[GGA-PBE] MgP2Mo2O10 (space group P1, no. 1): computed band gap = 0.28 eV
[GGA-PBEsol] ordered Co2Ge0.5Si0.5 (space group P-6m2, no. 187), P = 6 GPa: density of states within about 0.2 eV of the Fermi level = 0.937 states/eV per atom
[GGA-PBEsol] ordered Ba0.5Sr0.5TiO3 (space group Pmm2, no. 25) (remark: without LO-TO splitting): top optical phonon = 717 cm⁻¹
[GW (G0W0 from PBE)] wurtzite CdSe (space group P63mc): computed band gap = 1.16 eV [observed: band gap 1.74 eV (300 K)]
[GGA-PBE] Ni3Co5CrHf3 (space group R3m, no. 160): energy of formation = -0.29 eV per atom
[HSE06@PBE] HfMoO5 (space group Pmn21), +1.2% uniaxial strain along [010]: computed band gap = 2.41 eV
[PET-OMat-S (machine-learned potential)] tetragonal Cu2S: lowest optical phonon at the zone centre (negative if imaginary) = 46.99 cm⁻¹
[GGA-PBE] ZrFe6Si6 (space group Cmmm), +0.75% uniaxial strain along [1-100] (remark: doubtful): lattice constant a = 4.887 Å, lattice constant b = 8.549 Å, lattice constant c = 7.788 Å, density = 6.072 g/cm³, mean distance to the nearest neighbour = 2.425 Å, shortest distance from Fe to its first shell of neighbours = 2.401 Å
[r²SCAN] RhFe3N (space group Pm-3m, no. 221): net moment = 1.92 μB per atom [observed: net moment 1.66 μB/atom (from the saturation magnetisation)]
[GGA-PBE] Si2GeN4 (space group P2_1/m, no. 11), [010] axis strained uniaxially by -1%: computed smallest direct gap = 3.871 eV
[GGA-PBEsol] InS (space group I4/mcm, no. 140) (remark: doubtful): lowest optical phonon at the zone centre (negative if imaginary) = -84.91 cm⁻¹
[rSCAN] Ge3Pb5C5Sn3 (space group P3m1, no. 156): computed band gap = 0.00 eV
[DFT-LDA] Nb4VC2N3 (space group P-6m2), -2.25% uniaxial strain along [11-20], other dimensions held: density of states within about 0.2 eV of the Fermi level = 0.473 states/eV per atom
[TPSS] TiSnBa2O6 (space group P4/mmm, no. 123), -1% biaxial strain parallel to (001): hole mass (harmonic mean over directions) = 1.311 m_e
[GGA-PBE] ordered ZnS0.875Se0.125 (space group P3m1, no. 156), +1.5% biaxial strain parallel to (0001): strain normal to the (0001) plane = -0.874 %
[PET-OMat-S (machine-learned potential)] DyPtBi (space group F-43m): lowest optical phonon at the zone centre (negative if imaginary) = 109.8 cm⁻¹
[GGA-PBE] BiSn (space group Pm-3m, no. 221): mean Fermi velocity = 12.61 10⁵ m/s, energy relative to the Cmce structure = 47.89 meV/atom
[GGA-PBE] rock-salt MgS (space group Fm-3m, no. 225), under +1.8% shear between [001] and [110] (remark: without LO-TO splitting): top optical phonon = 224 cm⁻¹ [observed: unstrained MgS (Fm-3m): highest zone-centre phonon 240 cm⁻¹ (infrared spectroscopy)]
[GGA-PBEsol] SnSrTe3 (space group P6_3/mmc, no. 194): density = 5.960 g/cm³, mean distance to the nearest neighbour = 3.143 Å, lattice constant a = 7.731 Å, lattice constant c = 6.343 Å, mean distance from the Te site to its 2 nearest neighbours = 3.003 Å
[MACE-MPA-0 (machine-learned potential)] SnZrCa2O6 (space group Amm2, no. 38): volume = 15.1 Å³ per atom
[r²SCAN] In3Cu5O4 (space group Cm), -3% biaxial strain in the (010) plane (remark: doubtful: the average over energy may be far from the value at the Fermi level itself, and can even change the other way): density of states within about 0.4 eV of the Fermi level = 0.173 states/eV per atom
[DFT-LDA] ZnMg5O6 (space group Cmmm, no. 65), +0.5% biaxial strain parallel to (001): volume = 9.4 Å³ per atom
[r²SCAN] L12 PdNi3: bulk modulus = 205 GPa
[GGA-PBE] HgCl2, sheet: lowest optical phonon at the zone centre (negative if imaginary) = 11.21 cm⁻¹
[PET-OMat-S (machine-learned potential)] NiMo (space group R-3m, no. 166): volume = 13.5 Å³ per atom
[GGA-PBEsol] TaScO4 (space group Cmmm, no. 65), -3% biaxial strain parallel to (100) (remark: without LO-TO splitting): top optical phonon = 856 cm⁻¹
[HSE] ZnCd2Cl6, sheet, in-plane εxx = εyy = +3.6%: electron affinity = 3.20 eV
[GGA-PBE] Al4Ga2AsPSb4 (space group P3m1, no. 156), -0.8% biaxial strain parallel to (0001): strain normal to the (0001) plane = 0.386 %
[PBE+D4] beta-tridymite SiO2 (space group P63/mmc) (remark: doubtful): hole mass (harmonic mean over directions) = 1.504 m_e
[PBE+D3(BJ)] ordered W0.5Mo0.5Se0.75Te1.25 (space group Pm, no. 6), [010] axis strained uniaxially by +1%: longest distance from Se to its first shell of neighbours = 2.668 Å, mean transverse strain = -0.462 %
[GGA-PBE] Pt2PdTe3 (space group Cmc2_1, no. 36), +1% biaxial strain parallel to (001): longest distance from Pd to its first shell of neighbours = 2.921 Å, strain normal to the (001) plane = -0.905 %
[PBE+D3(BJ)] Si5C3 (space group R3m, no. 160), P = 3 GPa: density of states within about 0.2 eV of the Fermi level = 0.288 states/eV per atom